DFT-r2SCAN run on diuranium trinitride (U2N3) (P-3m1, #164) finished: V/N = 13.7 Å3/atom; vs experiment: volume = 13.82 Å³/atom (diffraction)
DFT-r2SCAN run on TiNbPd6 (P4/mmm) finished: V/N = 15.1 Å3/atom
r2SCAN+U+rVV10 run on WICl3 (C2/c, #15) finished: V/N = 28.4 Å3/atom
DFT-r2SCAN run on Yb2CaLi4As2P2 (Immm, #71) finished: V/N = 18.1 Å3/atom
r2SCAN+rVV10 run on Ag3VSe3S (R3m) finished: V/N = 27.5 Å3/atom
DFT-r2SCAN run on Sc4GeTeSe2 (P2/m) finished: V/N = 21.9 Å3/atom
DFT-r2SCAN run on VTiAgO5 (C2/c, #15) finished: V/N = 12.6 Å3/atom
DFT-r2SCAN run on TaThLa2O6Cl3 (Pm, #6) finished: V/N = 16.1 Å3/atom
DFT-r2SCAN run on CuNi5Si3 (P63/mcm, #193) finished: V/N = 10.8 Å3/atom
r2SCAN+rVV10 run on CsCeMnSe3 (Cmcm) finished: V/N = 32.2 Å3/atom
DFT-r2SCAN run on Al5Ru6Ge (Cmmm, #65) finished: V/N = 13.3 Å3/atom
r2SCAN+rVV10 run on Ag8Se6S (Pm-3, #200) finished: V/N = 24.0 Å3/atom